formula & space group & system & theory & remark & result & measured \\
\hline
TaP & Fm-3m & - & SevenNet-l3i5 (machine-learned potential) & without LO-TO splitting & highest phonon wavenumber at q = 0 (without LO–TO splitting) 259 cm-1 & TaP (non-centrosymmetric body-centred tetragonal (NbAs type), I41md): highest zone-centre phonon 410.9 cm⁻¹ (single crystal, 300 K, polarized micro-Raman) \\
ordered ZnS$_{0.5}$Se$_{0.5}$ & P3m1 & +1% biaxial strain in the (0001) plane, other dimensions held & DFT (PBE) & - & theoretical bandgap 1.3 eV & - \\
Sr$_{3}$Ti$_{2}$SnO$_{9}$ & P4/mmm & - & DFT (PBE) & - & theoretical bandgap 1.9 eV & - \\
LaRu2Cd2B & P4/mmm & +4.5% biaxial strain in the (001) plane & optB88-vdW & - & mean atomic volume 20 Å^3/atom & - \\
MgCd$_{5}$Se$_{3}$Te$_{3}$ & P3m1 & - & PET-OMat-S (machine-learned potential) & - & lowest Γ-point phonon frequency excluding acoustic modes (imaginary reported as negative) 19.42 cm-1 & - \\
stannite Cu$_{2}$ZnSnSe$_{4}$ & - & -1.6% biaxial strain in the (001) plane & SevenNet-0 (machine-learned potential) & - & E$_{strained}$ − E$_{unstrained}$ 1.992 meV/atom; mean biaxial stress (tension positive) -0.850 GPa & - \\
α-GeTe & R3m & +1.6% biaxial strain in the (0001) plane, other dimensions held & GLLB-SC & - & theoretical smallest valence-to-conduction band gap at the same k-point 0.968 eV & - \\
ordered Hf$_{0.5}$Zr$_{0.5}$Cl$_{4}$ & P2 & - & PBE+D3(BJ) & - & unit-cell parameter a 6.209 angstrom; cell parameter along the b axis 7.430 angstrom; c-axis lattice parameter 6.344 angstrom; calculated density 3.312 g/cc; mean nearest-neighbor separation 2.389 angstrom; lattice parameter β (conventional cell) 108.6 degrees & - \\